Computed values

RuCo$_2$Nb (P4/mmm, no. 123) by GGA-PBEsol => wavenumber of the lowest-lying optical phonon at the Brillouin zone centre (negative if imaginary) 162.5 cm⁻¹
SnVTe$_4$ (P2/m, no. 10) by optB86b-vdW (remark: doubtful: it includes the strain energy of another functional's geometry) => E$_f$ -0.2 eV atom⁻¹
Si2GeO6 (C222), at 10 GPa by PET-OMat-S (machine-learned potential) => volume per atom 14 Å^3/atom
ordered Cd$_{0.75}$Zn$_{0.25}$Se (P2$_1$, no. 4), +1.5% strain applied along the [001] axis by GGA-PBEsol => m$_e$* 0.06 m_0
SrAu5 (P6/mmm) by GGA-PBE (remark: doubtful: it includes the strain energy of another functional's geometry) => E$_f$ -0.4 eV atom⁻¹
BiBa$_4$Sb (I4mm, no. 107), under biaxial strain of -2% in the (001) plane by GGA-PBEsol => volume per atom 41 Å^3/atom
rutile-type ruthenium dioxide by PET-MAD-S 1.6 (machine-learned potential) => second-order elastic constant C$_{44}$ 120.1 GPa, Poisson's ratio (Hill) 0.306
ordered Mg$_{0.25}$Zn$_{0.75}$S (P3m1, no. 156), (0001) in-plane biaxial strain of +3%, no out-of-plane cell relaxation by MACE-MPA-0+D3(BJ) (machine-learned potential) (remark: without LO-TO splitting) => ω$_{max}$(Γ) 339 cm⁻¹
Al$_3$GaAs$_3$P (R3m, no. 160) by GGA-PBEsol => computed direct band gap 1.314 eV
AgGaMn$_6$N$_2$ (Fm$\bar{3}$m, no. 225) by GGA-PBE => electronic density of states near the Fermi level (within about 0.2 eV) 0.759 states/eV per atom, near-E$_F$ spin polarization -9.60 %, maximum spin magnetic moment on a single atom 1.406 μB
ordered Sn$_{0.25}$Ge$_{0.625}$Si$_{0.125}$ (I$\bar{4}$2m, no. 121), under biaxial strain of +2% in the (001) plane by GFN1-xTB (tight binding) => strain energy 5.339 meV atom⁻¹, mean biaxial stress (tension positive) 1.659 GPa
scandium aluminate (ScAlO$_3$) (R3c, no. 161), under biaxial strain of +1.5% in the (0001) plane by GGA-PBEsol => low-frequency dielectric constant 17
zinc-blende aluminum antimonide, (001) in-plane biaxial strain of -3.6%, no out-of-plane cell relaxation by PET-MAD-S 1.6+D3(BJ) (machine-learned potential) (remark: without LO-TO splitting) => ω$_{max}$(Γ) 340 cm⁻¹; vs lab value: unstrained AlSb (F-43m): highest zone-centre phonon 319 cm⁻¹ (infrared reststrahlen reflectivity)
ordered Mg$_{0.4}$Zn$_{0.6}$Te (Imm2, no. 44) by GGA-PBEsol => computed direct band gap 1.569 eV
Ga$_2$AlSbAs$_2$ (P3m1, no. 156), under biaxial strain of +3% in the (10$\bar{1}$0) plane by GGA-PBEsol => volume per atom 26 Å^3/atom
InLiSe (P4/mmm) by AM05 => volume per atom 25 Å^3/atom